Calculated properties

Hf5S2Se8 (P-3m1)
functional: PBE+D3(BJ)
volume: 23.8 Å³/atom

Rb<sub>2</sub>MnTe<sub>2</sub> (Ibam, #72)
functional: GGA-PBEsol
lattice constant a: 7.545 Å
lattice constant b: 14.53 Å
lattice constant c: 6.988 Å
density: 4.171 g/cm³
mean distance to the nearest neighbour: 3.094 Å
shortest distance from Mn to its first shell of neighbours: 2.719 Å
experimental value: a = 7.667, b = 14.571, c = 6.996 Å (diffraction, on the paper's own axes)

TiNbN<sub>2</sub> (P2/m, #10)
functional: r²SCAN
volume: 10.3 Å³/atom

TiTa<sub>2</sub>NbSi<sub>8</sub> (Pmm2, #25)
functional: revTPSS
density of states within about 0.4 eV of the Fermi level: 0.416 states/eV per atom

cubic KCrF<sub>3</sub>, at p = 4 GPa
functional: DFT-LDA
net moment: 0.80 μB/atom

Hf2TiNbSi4 (Pmmm)
functional: GGA-PBEsol
energy of formation: -0.51 eV/atom

Ti<sub>2</sub>Ta<sub>2</sub>NbVC<sub>6</sub> (Amm2, #38), uniaxially strained by -3% along [001]
functional: r²SCAN
density of states within about 0.4 eV of the Fermi level: 0.374 states/eV per atom
energy relative to the unstrained cell: 18.71 meV/atom
uniaxial stress, positive in tension: -19.88 GPa

HfW<sub>2</sub>N<sub>3</sub> (P2/m, #10)
functional: GGA-PBE
remark: doubtful: it relaxed to a cell whose proportions differ from the given one's by over 8%
density of states within about 0.4 eV of the Fermi level: 0.534 states/eV per atom